First-principles data

1. MnBaSb in P4/nmm: MS2 (remark: not the ground state) theoretical band gap 0.00 eV
2. AgY4Mg3 in P4/mmm: AM05 density of states within about 0.2 eV of the Fermi level 1.096 states/eV per atom
3. CdAg2SiSe2Te2 in Pc: HSE06 volume 28.7 Å³ per atom
4. ScAl2GaN4 in Cmmm: r²SCAN volume 9.4 Å³ per atom
5. dihafnium nitride in I41/amd, in the Ti2N lattice: PBEsol reflectance at 589 nm 58.09 %, refractive index at 589 nm 2.998, extinction coefficient at 589 nm 3.554, refractive index at 193 nm 1.910, extinction coefficient at 193 nm 1.482
6. ordered Ge0.5Si0.5O2 in C2221, biaxial ε_∥ = +1%, (010) plane: PBEsol lowest optical phonon at the zone centre (negative if imaginary) 62.24 cm⁻¹, mean electronic relative permittivity 2.554, long-wavelength refractive index (mean over directions) 1.598
7. Ni9Pt in P-6m2, ferromagnetic: r²SCAN magnetic moment 0.63 μB per atom
8. GaIn4Sb2As3 in Cm: PBEsol volume 29.3 Å³ per atom
9. Al5As4Bi in I-4: PBEsol elastic Debye temperature 324.7 K
10. AgCs2GeBr5Cl in I4mm: LAK (remark: doubtful: it includes the strain energy of another functional's geometry) formation energy -1.38 eV per atom
11. NaKPH in P3m1: AM05 (remark: without LO-TO splitting) highest zone-center phonon 2105 cm⁻¹
12. Pt3SiGe4 in Pm: PET-OMat-S (machine-learned potential) bulk modulus 108 GPa
13. C10H8ClP3 in P-1: HSE06+D3(BJ) formation energy 0.11 eV per atom
14. NbTa3Na4O12 in Im-3m: SevenNet-0 (machine-learned potential) bulk modulus 190 GPa
15. C14H10N4O4 in P-1: r2SCAN+D3(BJ) (remark: doubtful) electron effective mass 4.36 electron masses
16. Pd6MnTa in P-6m2: HSEsol theoretical band gap 0.00 eV
17. TiNiAl6 in C2, -2.4% uniaxial strain along [100]: r2SCAN+rVV10 density of states within about 0.4 eV of the Fermi level 0.371 states/eV per atom, energy relative to the unstrained cell 4.699 meV/atom, uniaxial stress, positive in tension -4.410 GPa
18. Zn2Mg2Sr in I4/mmm: HISS density of states within about 0.2 eV of the Fermi level 0.496 states/eV per atom
19. CuSnSb2 in I-42d, at 3 GPa: HSE06 density of states within about 0.2 eV of the Fermi level 0.437 states/eV per atom
20. delafossite LaCuO2 in R-3m: HSE06 volume 18.1 Å³ per atom; vs experiment: volume = 18.10 Å³/atom (diffraction)
21. ZnHgCd2Te4 in Pm: MACE-MPA-0 (machine-learned potential) bulk modulus 37 GPa
22. Ni5Co in Cmmm: MEAM (force field) (remark: without LO-TO splitting) highest zone-center phonon 321 cm⁻¹
23. ZnPtBi2O8 in P2/m: r²SCAN (remark: doubtful: the average over energy may be far from the value at the Fermi level itself, and can even change the other way) density of states within about 0.4 eV of the Fermi level 0.239 states/eV per atom
24. MoTi2NbN4 in R3m: r²SCAN theoretical band gap 0.00 eV